DFT results

According to DFT-LDA, BiCl6K2Rb in Fm-3m, no. 225 (under 3 GPa) has a calculated lowest direct bandgap of 3.713 eV.
At the MACE-MPA-0 (machine-learned potential) level, AlBiO6Sr2 in Fm-3m, no. 225 shows an average volume per atom of 13.2 Å³ per atom.
According to rSCAN, HfZrN2 in P-6m2 (-3.6% biaxial strain in the (0001) plane, other dimensions held) has a N(E) within ~0.2 eV of E_F of 0.255 states/eV per atom.
According to HSE06 hybrid DFT, SnSi2O6 in C2 has a calculated band gap E_g of 5.20 eV.
At the DFT (PBEsol) level, ordered Al0.5Ga0.5P0.5As0.5 in Pmc21, no. 26 (under 0.5 GPa) shows an a of 3.914 angstrom, a b of 6.775 angstrom, a unit-cell parameter c of 6.445 angstrom, a calculated density of 3.936 g/cc, an average nearest-neighbour interatomic distance of 2.382 angstrom and a shortest As nearest-neighbour distance of 2.434 angstrom.
At the DFT-LDA level, Mn2Ni in P4/nmm shows a magnetization M of 0.00 μ_B/atom.
According to DFT (PBE), CuGaS2 in P3m1 (-4.5% biaxial strain in the (0001) plane) has an average volume per atom of 18.5 Å³ per atom. In the lab, unstrained CuGaS2 (I-42d) shows a volume of 18.75 Å³/atom (diffraction).
According to rSCAN, C4MoTi2Zr in C2/m, no. 12 ((001) in-plane biaxial strain of -1%) has a N(E) within ~0.2 eV of E_F of 0.326 states/eV per atom.